DFT results

1. C38H22 (P21/c, #14), at 2 GPa: DFT (LDA) calculated minimum direct energy gap 1.373 eV
2. Lu2O3 (Cmcm), -2% biaxial strain in the (010) plane: WC calculated minimum direct energy gap 2.363 eV; vs experiment: unstrained Lu2O3 (cubic, Ia-3): band gap 5.8 eV
3. Cd3MgSTe3 (P3m1, #156): DFT-HSE06 calculated minimum direct energy gap 1.630 eV
4. SrCsCO3F (P-6m2, #187): DD-PBE0 calculated minimum direct energy gap 8.169 eV
5. Al11InO17 (P63/mmc, #194), +1% biaxial strain in the (10-10) plane: DFT-PBEsol calculated minimum direct energy gap 3.850 eV
6. ZnCdSbN3 (Cm): DFT-r2SCAN calculated minimum direct energy gap 0.272 eV
7. GaSc4YN6 (P2/m, #10): DFT-HSE06 calculated minimum direct energy gap 1.346 eV
8. AlNaSTe (I212121, #24): DFT-HSE06 calculated minimum direct energy gap 3.575 eV
9. Sc2Hg3Sb4 (P-43m), +3.6% uniaxial strain along [110], other dimensions held: DFT-r2SCAN calculated minimum direct energy gap 0.654 eV
10. Pb6SSe4Te (P3m1, #156), +1.2% biaxial strain in the (0001) plane: DFT-HSE06 calculated minimum direct energy gap 0.870 eV, energy relative to the unstrained structure 1.971 meV per atom, avg. in-plane stress (+ = tension) 0.886 GPa
11. Cd2CaP2 (P-3m1, #164), -1% biaxial strain in the (0001) plane: DFT-PBEsol calculated minimum direct energy gap 0.895 eV; vs experiment: unstrained Cd2CaP2 (P-3m1): band gap 1.58 eV (powder, photoluminescence)
12. davemaoite (CaSiO3) (Pm-3m, #221), at 9 GPa: DD-r2SCANH calculated minimum direct energy gap 9.039 eV